Simulation summary

When BiUTe (space group P4/nmm) ((001)-plane biaxial strain: +2%) is calculated with r2SCAN, the net magnetization is 0.9 μ_B/atom. Experimentally, unstrained BiUTe (P4/nmm) has a saturation moment per atom of 0.7333 μB (single crystal, along c, 2 K, VSM magnetisation against field).

We ran rSCAN on CuYF6 (space group R-3) and found that its net magnetization is 0.2 μ_B/atom.